We ran PBEsol on HfZr3Ti2N6 (space group Cm) (-1% isotropic strain within the (001) plane) and found that its cell parameter a is 10.29 angstrom, its b-axis length is 3.112 angstrom, its c-axis length is 8.903 angstrom, its ρ is 8.094 g/cm³, its mean NN distance is 2.172 angstrom and its shortest Ti–neighbor distance in the first coordination shell is 2.123 angstrom.

When cubic Laves phase CaRh2 (under 2.5 GPa) is calculated with PET-OMat-S (machine-learned potential), the lowest zone-centre optic mode frequency (negative when imaginary) is 79.63 cm-1.

We ran PET-OMat-S (machine-learned potential) on HgZnS2 (space group P3m1) (remark: without LO-TO splitting) and found that its highest phonon wavenumber at q = 0 (without LO–TO splitting) is 317 cm-1.

When a sheet of PtSe2 is calculated with PBE, the ionization potential (IP) is 5.72 eV.

We ran PBEsol on HfSnO4 (space group Cm) and found that its mean atomic volume is 14.3 Å3/atom.

When theta-tantalum nitride (space group P-6m2) (under 9 GPa) is calculated with LDA, the average DOS within approximately ±0.2 eV of the Fermi level is 0.037 states/eV per atom.

When MgZn7S6Se2 (space group P3m1) (+1.5% isotropic strain within the (0001) plane) is calculated with r2SCAN, the (0001) out-of-plane strain is -0.931 %.

We ran PBE on rock-salt ZrN (space group Fm-3m) and found that its average DOS within approximately ±0.2 eV of the Fermi level is 0.342 states/eV per atom, its average v_F is 9.990 10⁵ m/s, its Hill shear modulus is 147.1 GPa, its aggregate Young's modulus Y (VRH) is 369.0 GPa, its C11 is 524.7 GPa and its C12 is 112.3 GPa. Experimentally, it has a shear modulus of 160 GPa, a Young's modulus of 510 GPa (fcc), a C11 of 471 GPa (295 K, neutron scattering) and a C12 of 88 GPa (rock salt).

We ran GFN1-xTB (tight binding) on SnSi4C3Ge2 (space group R3m) and found that its average DOS within approximately ±0.2 eV of the Fermi level is 0.166 states/eV per atom.

We ran LDA on a freestanding sheet of BiSbGa2Te6 (remark: doubtful) and found that its CBM depth below vacuum is 4.63 eV.

When Ti4V2CN (space group P-3m1) is calculated with PBE, the average DOS within approximately ±0.2 eV of the Fermi level is 1.130 states/eV per atom.

We ran PBE on AgScSe2 (space group R-3m) and found that its ρ is 5.790 g/cm³, its mean NN distance is 2.778 angstrom, its cell parameter a is 3.949 angstrom, its c-axis length is 19.80 angstrom and its shortest interatomic distance involving Ag is 2.893 angstrom. As measured, AgScSe2 (orthorhombic, AgErSe2 type, P212121) has a density of 5.33 g/cm³ (X-ray density).

When PtAgSn2 (space group P-3m1) is calculated with PBEsol+SOC, the average DOS within approximately ±0.2 eV of the Fermi level is 0.411 states/eV per atom and the average v_F is 8.080 10⁵ m/s.

We ran MACE-MPA-0 (machine-learned potential) on SrSbNO2 (space group I4/mcm) and found that its bulk modulus B is 136 GPa.

We ran r2SCAN on LuScTa2O8 (space group P2) and found that its average distance from the Lu site to its 6 nearest neighbors is 2.217 angstrom.

We ran PBEsol on Sn3C2Ge (space group I-4m2) (uniaxial strain ε = -2% along [110]) and found that its ⟨ε_⊥⟩ is 0.715 %.

When aluminum monoselenide (space group C2/m) is calculated with HSE06@PBE, the theoretical energy band gap is 1.92 eV.

When Al4HfZrC5 (space group R3m) (-1.2% isotropic strain within the (0001) plane) is calculated with PBEsol, the (0001) out-of-plane strain is 0.537 %.

When SrNb2C2 (space group P2/m) (+2% isotropic strain within the (010) plane) is calculated with PBEsol, the average DOS within approximately ±0.2 eV of the Fermi level is 0.675 states/eV per atom, the strain energy is 10.38 meV atom⁻¹ and the average in-plane stress (tensile positive) is 4.755 GPa.

We ran PET-OMAD-S (machine-learned potential) on SiSH2 (space group P4/mmm) and found that its mean atomic volume is 12.3 Å3/atom.

We ran PBEsol on ferroelectric lithium niobate (ε = +1.6% along [0001], all other strain components zero) and found that its theoretical energy band gap is 3.45 eV. As measured, unstrained LiNbO3 (R3c) has an optical gap of 3.72 eV (single crystal, nominally pure, congruent composition (Li-deficient), optical transmission edge).

We ran PBE on HgSnSe2 (space group R-3m) (remark: without LO-TO splitting) and found that its highest phonon wavenumber at q = 0 (without LO–TO splitting) is 127 cm-1.

When CaHfTa2O8 (space group P2) is calculated with PBE (remark: doubtful), the electron effective mass m* is 2.25 m_0.

We ran HSE06@PBE on AlB2N2P (space group Cm) (uniaxial strain ε = -1% along [001]) and found that its theoretical energy band gap is 1.62 eV.

We ran PBE+D3(BJ) on Ga3AsSb2 (space group Imm2) and found that its mean atomic volume is 27.2 Å3/atom.

We ran PET-MAD-S 1.6 (machine-learned potential) on ScZn2Se3F (space group P-6m2) and found that its lowest zone-centre optic mode frequency (negative when imaginary) is 54.29 cm-1.

We ran PBEsol on Th2Ag (space group I4/mcm) and found that its mean atomic volume is 26.8 Å3/atom. In the lab, it shows a volume of 28.06 Å³/atom (diffraction).

We ran LDA on rutile hafnium oxide (remark: doubtful: it includes the strain energy of another functional's geometry) and found that its ΔH_f is -3.91 eV/atom. In the lab, HfO2 (monoclinic, P21/c) shows a formation enthalpy of -1113 kJ/mol, or -3.845 eV/atom (298 K).

When FeB-type titanium monosilicide is calculated with LDA, the average DOS within approximately ±0.4 eV of the Fermi level is 0.406 states/eV per atom.

When In2PAs (space group P-4m2) (+2% biaxial strain in the (100) plane, other dimensions held) is calculated with LDA, the mean NN distance is 2.587 angstrom, the shortest In–neighbor distance in the first coordination shell is 2.569 angstrom and the longest In bond length in the first coordination shell is 2.637 angstrom.

When silver iodide (space group Fm-3m) is calculated with PBE+D3, the theoretical lowest direct band-gap energy E_dir is 2.380 eV. Experiment gives AgI (wurtzite, P63mc) a band gap of 2.8 eV (300 K).

We ran CHGNet 0.3.0+D3(BJ) (machine-learned potential) on Ga4TeSe2S (space group R3m) (+2.4% isotropic strain within the (0001) plane) and found that its mean atomic volume is 24.6 Å3/atom.